Calculated properties

TiMoPt2Al4 [Pmm2]
functional: MACE-MPA-0 (machine-learned potential)
cell volume per atom: 15.5 A^3/atom

SrScPO [Pmc21], S dopant on an O site, site fraction 1/8
functional: GAM
calculated largest Eg near the Fermi energy: 1.309 eV
calculated energy gap between occupied and unoccupied states: 1.309 eV

Ca3Pd2In3Ge [P-62m], (10-10) surface plane, film thickness 13.1 Å
functional: r2SCAN
calculated E_gap: 0.00 eV

NbCr2Se6 [C2/m]
functional: HSE06
maximum spin magnetic moment on a single atom: 3.085 Bohr magnetons

Sr4SnSiO8 [F222]
functional: MACE-MPA-0 (machine-learned potential)
formation energy per atom: -2.80 eV per atom

UGeO4 [I41/a]
functional: PET-OMat-S+D3(BJ) (machine-learned potential)
cell volume per atom: 12.1 A^3/atom
experimental value: volume = 12.09 Å³/atom (diffraction)

Pd5Ni7 [C2/m], (100) surface plane, film thickness 11.7 Å
functional: r2SCAN
density of states within about 0.2 eV of the Fermi energy: 0.858 states/eV per atom
degree of spin polarisation around EF: -69.21 %
maximum spin magnetic moment on a single atom: 1.125 Bohr magnetons

Zr2Ta2MoC5 [Cm]
functional: r2SCAN+SOC
density of states within about 0.4 eV of the Fermi energy: 0.290 states/eV per atom

Hf3Ti2Se9Te [P3m1]
functional: r2SCAN+D3(BJ)
lattice constant a: 3.697 Å
unit cell dimension c: 31.02 Å

W3MoCrN5 [P3m1], Ta dopant on a W site (site 2 of 3), site fraction 1/12
functional: rVV10
remark: doubtful: it includes the strain energy of another functional's geometry
ΔE_sub: -2.15 eV

Pd5Se4 [P21/c], (100) surface plane, film thickness 12.9 Å
functional: HSE06
calculated E_gap: 0.00 eV

ordered Cd0.25Zn0.75O [I-42m]
functional: HSE06
calculated E_gap: 1.88 eV
experimental value: Cd0.25Zn0.75O (alloy, P63mc): band gap = 2.46 eV (film, near-band-edge luminescence)

Sc2HfZr4Ti [P4/mmm], neutral Ti-on-Sc antisite (next to 4 Ti and 8 Zr), 32-atom cell
functional: r2SCAN
density of states within about 0.4 eV of the Fermi energy: 1.409 states/eV per atom

CaVO2 [C2/m]
functional: SCAN+rVV10
maximum spin magnetic moment on a single atom: 2.447 Bohr magnetons

MnCoO4 [C2/m]
functional: r2SCAN+D3(BJ)
calculated E_gap: 0.42 eV

Ba2Au6AgZn [C2/m], (010) surface plane, film thickness 13.8 Å
functional: LDA
surface formation energy: 0.94 J m⁻²

HfMo3Se2Te6 [P3m1], Bi dopant on a Te site (site 5 of 6), site fraction 1/24
functional: BEEF-vdW
remark: doubtful: it includes the strain energy of another functional's geometry
ΔE_sub: 1.42 eV

NbAu2 [P6/mmm], Ti dopant on a Nb site, site fraction 1/9
functional: HSE06
density of states within about 0.4 eV of the Fermi energy: 0.266 states/eV per atom

ordered Sn0.1Ge0.1Si0.8 [P1]
functional: HSEsol
calculated largest Eg near the Fermi energy: 0.779 eV
calculated energy gap between occupied and unoccupied states: 0.779 eV

MnSn [P6/mmm], (10-10) surface plane, film thickness 16.9 Å
functional: HSE06
remark: doubtful
work function Φ: 4.25 eV

SrTlO2Br [P21/m], (010) surface plane, film thickness 6.5 Å
functional: HSE06
calculated E_gap: 3.50 eV

VRuFePt [Pmmm], neutral vanadium-site vacancy, 32-atom supercell, elemental reference states
functional: PBEsol
remark: doubtful
formation energy: 3.31 eV

monocalcium aluminate [P21/m], C dopant on an O site (site 3 of 4), 12.5% C substitution
functional: EV93
remark: doubtful
calculated largest Eg near the Fermi energy: 2.174 eV

NdOI [P4/nmm]
functional: r2SCAN+D3(BJ)
cell volume per atom: 25.0 A^3/atom

Zr4FeCu3 [P4/mmm]
functional: PBEsol+DMFT
largest lasting magnetic moment of any d shell in the paramagnetic regime: 0.689 Bohr magnetons
largest equal-time local magnetic moment of any d shell: 1.830 Bohr magnetons

La2RuCo3 [P63/mmc], (10-10) surface plane, film thickness 13.3 Å
functional: HSE06
calculated E_gap: 0.00 eV

LaRhNiP2 [P4/nmm], (100) surface plane, film thickness 6.1 Å
functional: r2SCAN
density of states within about 0.2 eV of the Fermi energy: 0.486 states/eV per atom

SrLa2, slab model of the (110) surface, ca. 8 Å thick
functional: WC
density of states within about 0.2 eV of the Fermi energy: 1.539 states/eV per atom

In6AlP6As [R3m], neutral Li interstitial, 42-atom supercell, elemental reference states
functional: r2SCAN+D3(BJ)
remark: doubtful: it includes the strain energy of another functional's geometry
formation energy: 0.19 eV

InGaSb2 [C222], Hg substituting for In, 1 in 8
functional: HSE06
remark: doubtful: it includes the strain energy of another functional's geometry
ΔE_sub: 0.18 eV

ordered Si0.25Ge0.75S2 [I-42m]
functional: rev-vdW-DF2
effective mass of electrons: 0.28 m_e

KLaGeS4 [P21], neutral S-site vacancy (site 4 of 4), calculated in a cell of 28 atoms
functional: HSE06
calculated largest Eg near the Fermi energy: 3.168 eV
calculated energy gap between occupied and unoccupied states: 3.168 eV
experimental value: undoped KLaGeS4 (monoclinic, P21): band gap = 3.4 eV